Benchmark for ErCuAs2 (P4/nmm)

### Volume
| source | value | notes |
|---|---|---|
| experiment | 18.30 Å³/atom | 293 K, diffraction |
| r²SCAN+rVV10 | 17.99 Å³/atom | calculated |
| DFT (r2SCAN) | 18.22 Å³/atom | calculated |